Calculated properties

Cu3Ni3Sn2 (space group Pmm2, No. 25) by SCAN -> computed band gap E_g 0.00 eV
Ge3Si (space group P3m1, No. 156), +2.4% (0001) biaxial strain by GFN1-xTB (tight binding) (remark: doubtful: the gap is so narrow that the bands may be crossed or inverted) -> computed band gap E_g 0.13 eV
alpha-germanium telluride, -0.8% (0001) biaxial strain by GLLB-SC -> computed band gap E_g 0.59 eV [experimental value: unstrained GeTe (R3m): optical gap = 0.5 eV]
PtSbSe3 (space group C2/m) by vdW-DF2 -> computed band gap E_g 0.00 eV
S2SeZn3 (space group Cm, No. 8), [100] axis strained by -2.4%, remaining dimensions unchanged by PBEsol -> computed band gap E_g 1.82 eV
tungsten dioxide, 2D form by PBE0@PBE -> computed band gap E_g 2.85 eV
Rh5B4 (space group P63/mmc), -1.5% uniaxial strain along [11-20] by r2SCAN -> computed band gap E_g 0.00 eV
HgZnSSe (space group Pmm2) by GW (G0W0 from PBE) -> computed band gap E_g 0.70 eV
HfS4Zr (space group P-3m1, No. 164), [1-100] axis strained by -2.4%, remaining dimensions unchanged by LDA -> computed band gap E_g 0.49 eV
AlGa2N3 (space group P3m1, No. 156), ordered P3m1 structure with 33% unlike-atom pairs by r²SCAN+rVV10 -> computed band gap E_g 2.87 eV [experimental value: AlGa2N3 (alloy, P63mc): band gap = 4.09 eV (film, photoluminescence peak)]
CaO6Sn2Sr (space group P4/mmm, No. 123) by HSE06@PBE -> computed band gap E_g 3.38 eV
GeN4Si2 (space group Cc, No. 9), -2.4% axial strain in the [010] direction by PBE+D3(BJ) -> computed band gap E_g 3.39 eV
AlInSb2 (space group P3m1, No. 156), same cell size and shape as InGaSb2 by PBE -> computed band gap E_g 0.50 eV
Ca2O6TiV (space group P4/mmm, No. 123) by WC -> computed band gap E_g 0.00 eV
MgO3Zn2 (space group P3m1, No. 156), +3% (0001) biaxial strain by PBE -> computed band gap E_g 1.24 eV [experimental value: MgO3Zn2 (alloy, P63mc): band gap = 3.99 eV (film, optical transmission)]
Al2AsP (space group Pmn2_1, No. 31), (001) biaxial strain, ε_∥ = +1.6%, ε_⊥ = 0 by GW (G0W0 from PBE) -> computed band gap E_g 2.38 eV
Sc2LaAlO6 (space group R3), on the lattice of Sc2InAlO6 by PBEsol -> computed band gap E_g 4.27 eV
Y2HfGeO7 (space group Cm) by PBEsol -> computed band gap E_g 4.26 eV
thortveitite-type indium germanate (space group C2/m, No. 12), [001] axis strained by -1.5%, remaining dimensions unchanged by PBEsol -> computed band gap E_g 2.09 eV [experimental value: unstrained In2Ge2O7 (C2/m): band gap = 4.43 eV]
MoNbS4 (space group P-3m1, No. 164), (0001) biaxial strain, ε_∥ = +1.6%, ε_⊥ = 0 by PBE+D3(BJ) -> computed band gap E_g 0.00 eV
CuO2Sn (space group P4mm, No. 99), +3% (001) biaxial strain by rev-vdW-DF2 -> computed band gap E_g 0.00 eV
thorium monosilicide (space group P6_3/mmc, No. 194), starting from the wurtzite structure by r²SCAN+SOC -> computed band gap E_g 0.00 eV
CoCuPt (space group P3m1, No. 156), +4.5% (0001) biaxial strain by PBE -> computed band gap E_g 0.00 eV
chalcopyrite AgInS2 (space group I-42d) by LDA -> computed band gap E_g 0.34 eV [experimental value: band gap = 1.9 eV (chalcopyrite)]